With DFT (LDA), we obtain for monoclinic TiHfCN in C2/m (1 + 1 superlattice) (remark: doubtful: it includes the strain energy of another functional's geometry) a formation energy per atom of -1.57 eV/atom.
Calculations on monoclinic Ga4PAsSb2 in Cm with DFT-PBEsol yield a formation energy per atom of -0.18 eV/atom.
With DFT (LDA), we obtain for tetragonal LiNaIn2O2 in P4/mmm (1 + 1 superlattice) (remark: doubtful: it includes the strain energy of another functional's geometry) a formation energy per atom of -1.14 eV/atom.
With PET-OMat-S (machine-learned potential), we obtain for monoclinic TiHfC2 in C2/m a formation energy per atom of -0.89 eV/atom.
Calculations on orthorhombic germanium disulphide in Ibam with MACE-MPA-0+D3(BJ) (machine-learned potential) yield a formation energy per atom of -0.39 eV/atom. Measurements on GeS2 (P21/c) find a formation enthalpy of -125 kJ/mol (at 298 K, by fluorine bomb calorimetry).
With DFT-PBEsol, we obtain for tetragonal RuTiLaKO6 in P4mm (1 + 1 superlattice) a formation energy per atom of -2.52 eV/atom.
With revPBE, we obtain for Pb4TeSSe2 in P4mm (1 + 1 superlattice) (remark: doubtful: it includes the strain energy of another functional's geometry) a formation energy per atom of -0.50 eV/atom.
Calculations on monoclinic SnGe3TeSe2S in Pm (3 + 3 superlattice) with rev-vdW-DF2 yield a formation energy per atom of -0.27 eV/atom.
Calculations on trigonal Ni2SeS in P-3m1 (2 + 2 superlattice) with r²SCAN+rVV10 (remark: doubtful: it includes the strain energy of another functional's geometry) yield a formation energy per atom of -0.34 eV/atom.
With PET-OMat-S (machine-learned potential), we obtain for orthorhombic Ta2Ti2CN in Cmmm (1 + 1 superlattice) a formation energy per atom of -0.84 eV/atom.
With LAK, we obtain for rhombohedral Au4Pt in R-3m (remark: doubtful: it includes the strain energy of another functional's geometry) a formation energy per atom of 0.11 eV/atom.
Calculations on antiperovskite CdCNi3 with LAK (remark: doubtful: it includes the strain energy of another functional's geometry) yield a formation energy per atom of 0.12 eV/atom.
Calculations on a free-standing 2D crystal of vanadium(IV) sulfide with PBE+D3(BJ) yield a formation energy per atom of -0.89 eV/atom.
With r²SCAN+rVV10, we obtain for monoclinic Ti2ZrHfN4 in Cm (1 + 1 superlattice) (remark: doubtful: it includes the strain energy of another functional's geometry) a formation energy per atom of -2.03 eV/atom.
Calculations on A15 Mo3Ge with DFT-PBEsol (remark: doubtful: it includes the strain energy of another functional's geometry) yield a formation energy per atom of -0.20 eV/atom. In the lab, it shows a formation enthalpy of -21 kJ/mol.
With DFT-PBEsol, we obtain for NbW3 in R-3m a formation energy per atom of -0.06 eV/atom.
With DFT-PBE, we obtain for orthorhombic Mo4WTa in Cmme (2 + 2 superlattice) (remark: doubtful: it includes the strain energy of another functional's geometry) a formation energy per atom of -0.04 eV/atom.
Calculations on monoclinic Mo4S4Se3Te in Pm with PET-OMAD-S+D3(BJ) (machine-learned potential) yield a formation energy per atom of -0.83 eV/atom.
Calculations on rutile VO2 in P42/mnm with DFT-r2SCAN yield a formation energy per atom of -2.67 eV/atom. In experiments on it, the formation enthalpy is -713 kJ/mol (tetragonal).
With DFT-r2SCAN, we obtain for chalcopyrite magnesium germanium diarsenide a formation energy per atom of -0.37 eV/atom.
With DFT-PBEsol, we obtain for monoclinic SnInAg2 in P2/c (4 + 4 superlattice) a formation energy per atom of 0.01 eV/atom.
Calculations on orthorhombic ReW2 in Fmmm with DFT-r2SCAN yield a formation energy per atom of 0.07 eV/atom.
Calculations on Pt3PdGe4 in Pm with DFT-PBEsol yield a formation energy per atom of -0.52 eV/atom.
Calculations on HfTiH4 in P4/mmm (1 + 1 superlattice) with DFT-PBE (remark: doubtful: it includes the strain energy of another functional's geometry) yield a formation energy per atom of -0.48 eV/atom.